Task: estimate the PBEsol result for HfPd (P4/nmm).
Answer: mean atomic volume 17.7 Å^3/atom

Q: What does PBEsol give for CsRbZn2Sb2 (P-3m1)?
A: The mean atomic volume is 33.7 Å^3/atom.

Q: What does PBEsol give for Nb2NiPt (P2/m) (m/n superlattice, m = 4, n = 4)?
A: The mean atomic volume is 14.9 Å^3/atom.

Q: What does r2SCAN give for Sc2TaNbN4 (R3m) (m/n superlattice, m = 1, n = 1)?
A: The mean atomic volume is 10.9 Å^3/atom.

Q: What does PBEsol give for Pd3Pt3Cu4 (P2/m) (m/n superlattice, m = 1, n = 1)?
A: The mean atomic volume is 13.6 Å^3/atom.

Task: estimate the r2SCAN result for ZrTiGe2O8 (I-4m2) (1 + 1 superlattice).
Answer: mean atomic volume 11.2 Å^3/atom

Q: What does MACE-MPA-0 (machine-learned potential) give for CrMoAs4 (P-3m1) (m/n superlattice, m = 2, n = 2) (remark: doubtful: it relaxed to a cell whose proportions differ from the given one's by over 8%)?
A: The mean atomic volume is 17.7 Å^3/atom.

Task: estimate the PET-OMAD-S (machine-learned potential) result for ZrPdGa (P6_3/mmc).
Answer: mean atomic volume 16.6 Å^3/atom

Task: estimate the PBEsol result for Zr2WAu (P4/mmm).
Answer: mean atomic volume 18.8 Å^3/atom

Q: What does PET-OMat-S (machine-learned potential) give for tetragonal lanthanum carbide (I4/mmm)?
A: The mean atomic volume is 17.1 Å^3/atom.
Measurements on LaC2 (I4/mmm) find a volume of 16.95 Å³/atom (diffraction).

Q: What does PET-MAD-S 1.6 (machine-learned potential) give for Zr3Au2In (P4/mmm)?
A: The mean atomic volume is 20.4 Å^3/atom.

Task: estimate the r2SCAN result for Ru2CuAl3 (Cmmm).
Answer: mean atomic volume 13.1 Å^3/atom

Task: estimate the r2SCAN result for gamma′-TiCo3 (remark: doubtful).
Answer: mean atomic volume 11.5 Å^3/atom
Experimentally, it has a volume of 11.38 Å³/atom (diffraction).

Q: What does vdW-DF3-opt2 give for VCo3 (Pm-3m)?
A: The mean atomic volume is 10.5 Å^3/atom.
In the lab, VCo3 (P6/mmm) shows a volume of 11.21 Å³/atom (diffraction).

Task: estimate the HISS result for Ti6CN2 (P-31m) (remark: doubtful).
Answer: mean atomic volume 12.3 Å^3/atom

Task: estimate the PBEsol result for Sc4Os3Ru3Co2 (R-3m) (m/n superlattice, m = 1, n = 1).
Answer: mean atomic volume 15.3 Å^3/atom

Task: estimate the PBEsol result for MgZn3Hg2Te2Se4 (Cm).
Answer: mean atomic volume 27.0 Å^3/atom

Q: What does HSE06 give for CaCdP (C2/m)?
A: The mean atomic volume is 24.3 Å^3/atom.

Q: What does PBEsol give for Cu3AsSe2S2 (Cmm2) (m/n superlattice, m = 1, n = 1)?
A: The mean atomic volume is 19.5 Å^3/atom.

Q: What does rSCAN give for AuAlZn (P4/nmm) (1 + 1 superlattice)?
A: The mean atomic volume is 18.1 Å^3/atom.

Q: What does r2SCAN give for TaCo2 (Fd-3m) (remark: doubtful)?
A: The mean atomic volume is 12.8 Å^3/atom.
Measurements on it find a volume of 12.59 Å³/atom (diffraction).

Q: What does PBEsol give for TiMo (Pmma) (m/n superlattice, m = 2, n = 2)?
A: The mean atomic volume is 15.8 Å^3/atom.

Task: estimate the r2SCAN result for NbNi (P4/mmm).
Answer: mean atomic volume 14.0 Å^3/atom

Task: estimate the HSE06 result for Mg2NiAl (P6_3/mmc).
Answer: mean atomic volume 16.6 Å^3/atom